Simulation summary

DFT-HSE06 predicts that plumboselite (Pb<sub>3</sub>O<sub>2</sub>(SeO<sub>3</sub>)) (Cmc2<sub>1</sub>) has a calculated electronic band gap of 3.6 eV.

DFT-r2SCAN gives hexagonal Ca<sub>2</sub>Mg<sub>3</sub>Al (P6<sub>3</sub>/mmc) a calculated electronic band gap of 0.0 eV.

DFT-r2SCAN predicts that K3NbWO7 (Cmc21) has a r2SCAN-calculated ε<sub>inf</sub> of 4.10.

DFT-r2SCAN gives Na2InReO6 (P21/c) a formation enthalpy of -1.9 eV atom⁻¹.

DFT-r2SCAN gives AlBO3 (Imm2) a volume of 13 Å3/atom. In experiments on AlBO3 (R-3c), the volume is 7.91 Å³/atom (diffraction).

DD-r²SCANH with spin-orbit coupling predicts that trigonal LuCd<sub>2</sub>InS<sub>4</sub> (P-3m1) has an offset of the lowest direct gap above the band gap computed with DD-r²SCANH of 0.16 eV.

DFT-r2SCAN predicts that hexagonal ordered Mg<sub>0.75</sub>Cd<sub>0.25</sub> (P6<sub>3</sub>/mmc) has a volume of 21 Å3/atom.

r²SCAN+rVV10 gives tetragonal ZrSiI (P4/nmm) a formation enthalpy of -0.8 eV atom⁻¹.